{"formula": "CsF2", "sg": "I4/mmm", "xc": "r2SCAN", "ΔEf [eV per atom]": -2.01}
{"formula": "MnCo₄P", "sg": "P3m1, no. 156", "xc": "r2SCAN", "magnetization M [μB per atom]": 1.64}
{"formula": "zabuyelite (Li₂CO₃)", "xc": "DD-r2SCANH", "difference between the lowest direct and fundamental band gaps (E_dir − Eg) in DD-r2SCANH [eV]": 0.16}
{"formula": "TiOF₂", "sg": "P4/mbm, no. 127", "xc": "r2SCAN+rVV10", "shear modulus μ [GPa]": 70, "E [GPa]": 161}
{"formula": "TlCrF3", "sg": "P3121", "xc": "r2SCAN+U+rVV10", "energy relative to the most stable decomposition products [meV/atom]": 42}
{"formula": "YIrSbO", "sg": "P4/nmm, no. 129", "xc": "r2SCAN", "crystal density [g/cm³]": 9.47, "energy relative to the most stable decomposition products [meV/atom]": 154, "cohesive energy [eV per atom]": 5.99, "electronic DOS g(EF) [per eV per atom]": 0.31}
{"formula": "tetragonal spinel LiMn₂O₄", "xc": "r2SCAN", "ΔEf [eV per atom]": -2.11, "measured": "LiMn2O4 (Fd-3m): formation enthalpy -1381 kJ/mol (298 K)"}
{"formula": "Mo₂FeB", "sg": "Cmcm, no. 63", "xc": "r2SCAN", "average volume per atom [Å3/atom]": 12.4}
{"formula": "LuIr3Be2", "sg": "P6/mmm", "xc": "r2SCAN", "magnetization M [μB per atom]": 0.00}
{"formula": "Sc₃HfP", "sg": "Pbcm, no. 57", "xc": "r2SCAN", "magnetization M [μB per atom]": 0.00}
{"formula": "cubic LaAlO3", "sg": "Pm-3m", "xc": "r2SCAN", "average volume per atom [Å3/atom]": 10.9, "measured": "volume 11.08 Å³/atom (diffraction)"}
{"formula": "LiPbBO3", "sg": "P-1", "xc": "HSE06", "theoretical minimum direct band gap [eV]": 4.50}
{"formula": "Cs₃ZnCl₅", "sg": "I4/mcm, no. 140", "xc": "HSE06", "theoretical minimum direct band gap [eV]": 5.88}
{"formula": "UNiSi2", "sg": "Cmcm", "xc": "r2SCAN", "max. atomic moment [Bohr magnetons]": 2.25, "μ0M [T]": 0.00, "absolute DOS spin polarization at EF [%]": 0.0, "min(E_non-FM) − EFM [meV per magnetic atom]": -49, "measured": "saturation moment per atom 0.28 μB (CeNiSi2 type)"}
{"formula": "BeCO₃", "sg": "C222₁, no. 20", "xc": "r2SCAN0", "theoretical minimum direct band gap [eV]": 8.81, "crystal density [g/cm³]": 2.44}
{"formula": "RbGdPdO₃", "sg": "C2/m, no. 12", "xc": "r2SCAN", "magnetization M [μB per atom]": 0.00}
{"formula": "Li2BrCl3", "sg": "R-3m", "xc": "r2SCAN", "average volume per atom [Å3/atom]": 21.4}
{"formula": "Mn₂IrPt", "sg": "Fm3̄m, no. 225", "xc": "PBE", "crystal density [g/cm³]": 14.27, "energy relative to the most stable decomposition products [meV/atom]": 206, "cohesive energy [eV per atom]": 5.36, "electronic DOS g(EF) [per eV per atom]": 0.46}
{"formula": "MnFe2GeO6", "sg": "R3", "xc": "r2SCAN+U", "max. atomic moment [Bohr magnetons]": 4.10, "μ0M [T]": 0.57, "min(E_non-FM) − EFM [meV per magnetic atom]": -151}
{"formula": "MnFeB", "sg": "Fmmm, no. 69", "xc": "r2SCAN", "average volume per atom [Å3/atom]": 9.3}
{"formula": "Cs₂Cr₃S₄", "sg": "Cm, no. 8", "xc": "r2SCAN", "crystal density [g/cm³]": 3.71, "energy relative to the most stable decomposition products [meV/atom]": -20, "cohesive energy [eV per atom]": 3.74}
{"formula": "Rb3KO2", "sg": "R3m", "xc": "HSE06", "theoretical bandgap [eV]": 2.69}
{"formula": "EuBiO₄", "sg": "P2/c, no. 13", "xc": "r2SCAN+rVV10", "magnetization M [μB per atom]": 0.00}
{"formula": "KNa₂TlBr₄", "sg": "R3̄m, no. 166", "xc": "r2SCAN+rVV10", "theoretical minimum direct band gap [eV]": 3.88}
{"formula": "Ti₂MoB₆", "sg": "P6/mmm, no. 191", "xc": "r2SCAN", "ΔEf [eV per atom]": -0.86}
{"formula": "GdTiSi₂", "sg": "Pmn2₁, no. 31", "xc": "PBE", "max. atomic moment [Bohr magnetons]": 7.00, "μ0M [T]": 0.00, "absolute DOS spin polarization at EF [%]": 0.0, "min(E_non-FM) − EFM [meV per magnetic atom]": -1}
{"formula": "SrCaMnSb₂", "sg": "Cc, no. 9", "case": "transition: Néel", "xc": "r2SCAN disordered spins", "MFA antiferromagnetic ordering temperature T_N from disordered magnetic moments [K]": 295}
{"formula": "CuNiCl₃", "sg": "Cmc2₁, no. 36", "xc": "r2SCAN+U", "crystal density [g/cm³]": 3.91, "energy relative to the most stable decomposition products [meV/atom]": 97}
{"formula": "LiBC₄N₄", "sg": "P4̄3m, no. 215", "xc": "r2SCAN", "ΔEf [eV per atom]": 0.12}
{"formula": "LuCuZn3Te5", "sg": "P3m1", "xc": "r2SCAN", "energy relative to the most stable decomposition products [meV/atom]": 21}
{"formula": "double perovskite Sr₂CrTaO₆", "xc": "r2SCAN+U", "average volume per atom [Å3/atom]": 12.3}
{"formula": "SrEuNI", "sg": "C2/m, no. 12", "xc": "r2SCAN", "average volume per atom [Å3/atom]": 26.0}